{"formula": "C₈H₈BrNO₂", "sg": "P2₁", "case": "under an applied pressure of 4 GPa", "xc": "HSE06+D3(BJ)", "computed minimum direct energy gap [eV]": 3.494}
{"formula": "C₁₆H₁₂N₈O₂", "sg": "P1̄", "xc": "HSE06+D3(BJ)", "computed minimum direct energy gap [eV]": 3.031}
{"formula": "RuN₃O₃Cl", "sg": "P6₃mc", "xc": "HSE06+D3", "computed minimum direct energy gap [eV]": 2.326, "hole eff. mass (directional harmonic avg.) [m₀]": 2.109}
{"formula": "C₃HClTe₃", "sg": "P2₁/c", "case": "under an applied pressure of 2 GPa", "xc": "DSH", "computed minimum direct energy gap [eV]": 1.702}
{"formula": "Ba₂ZnS₃", "sg": "Pnma", "expt.": "band gap 3.18 eV (powder, optical absorption spectrum)", "xc": "GW (G₀W₀@r2SCAN)", "computed minimum direct energy gap [eV]": 3.188}
{"formula": "antimony sulfide", "sg": "R3̄c", "expt.": "Sb2S3 (Pnma): smallest direct gap 1.72 eV (single crystal, direct, optical absorption)", "xc": "LDA", "computed minimum direct energy gap [eV]": 1.063}
{"formula": "Sn3Pb3STe5", "sg": "Cm", "case": "-2.4% biaxial strain in the (001) plane", "xc": "HSE", "computed minimum direct energy gap [eV]": 0.792, "elastic strain energy [meV atom⁻¹]": 7.782, "average of the two in-plane principal stresses (tension taken as positive) [GPa]": -1.596}
{"formula": "C₂H₂N₂S", "sg": "Pnma", "xc": "B3PW91", "computed minimum direct energy gap [eV]": 3.571}
{"formula": "CaS₂C₂O₆F₆", "sg": "R3̄", "case": "+2.4% biaxial (0001) strain at constant perpendicular cell length", "xc": "HSE06+D3(BJ)", "computed minimum direct energy gap [eV]": 8.603}
{"formula": "NaScS₂", "sg": "P6₃/mmc", "xc": "optB88-vdW", "computed minimum direct energy gap [eV]": 2.274}
{"formula": "NaLiZnO2", "sg": "P3m1", "case": "-1.2% uniaxial strain along [0001]", "xc": "r²SCAN", "computed minimum direct energy gap [eV]": 2.346}
{"formula": "K₂MgCl₂I₂", "sg": "I4/mmm", "case": "under an applied pressure of 0.5 GPa", "xc": "MN12-SX", "computed minimum direct energy gap [eV]": 4.856, "median optical transition energy [eV]": 9.162}
{"formula": "MgSnSi₂O₆", "sg": "R3̄", "xc": "EV93", "computed minimum direct energy gap [eV]": 2.904}
{"formula": "Ga3Al5Sb7As", "sg": "R3m", "xc": "HSE", "computed minimum direct energy gap [eV]": 0.812}
{"formula": "Ga₂F₃", "sg": "C2/m", "case": "under an applied pressure of 16 GPa", "xc": "HSE", "computed minimum direct energy gap [eV]": 3.500}
{"formula": "LiCdAlTe₃", "sg": "Cm", "xc": "MVS", "computed minimum direct energy gap [eV]": 2.496}
{"formula": "C₂₂H₁₂S₂", "sg": "P2₁", "xc": "vdW-DF-cx", "computed minimum direct energy gap [eV]": 1.466}
{"formula": "enargite-type copper selenophosphate", "expt.": "band gap 1.4 eV (powder, 295 K, diffuse reflectance)", "xc": "r²SCAN", "computed minimum direct energy gap [eV]": 0.339}
{"formula": "Sr₃In₂O₆", "sg": "I4/mmm", "case": "biaxially strained by +0.75% in the (001) plane", "xc": "LAK", "computed minimum direct energy gap [eV]": 2.293}
{"formula": "CuNCO", "sg": "Cm", "case": "uniaxially strained by +1.2% along [010]", "xc": "HSE", "computed minimum direct energy gap [eV]": 4.325}
{"formula": "CsGeBiI₆", "sg": "P312", "xc": "HISS", "computed minimum direct energy gap [eV]": 3.453, "Hill shear modulus [GPa]": 3.57, "isotropic Young's modulus in the Voigt–Reuss–Hill (VRH) scheme [GPa]": 9.49, "elastic constant C11 [GPa]": 17.69, "elastic constant C12 [GPa]": 8.78, "elastic constant C13 [GPa]": 6.96}
{"formula": "Pd₂TeSeS₂", "sg": "P1", "case": "biaxially strained by -1% in the (001) plane", "xc": "r²SCAN", "computed minimum direct energy gap [eV]": 1.008}
{"formula": "Sr₂ZrTiO₆", "sg": "P4/mmm", "xc": "GW (G₀W₀@r2SCAN)", "computed minimum direct energy gap [eV]": 3.997}
{"formula": "SrCaSnPbTe₄", "sg": "P2/m", "case": "uniaxially strained by +3% along [010]", "xc": "LDA (VWN)", "computed minimum direct energy gap [eV]": 1.073}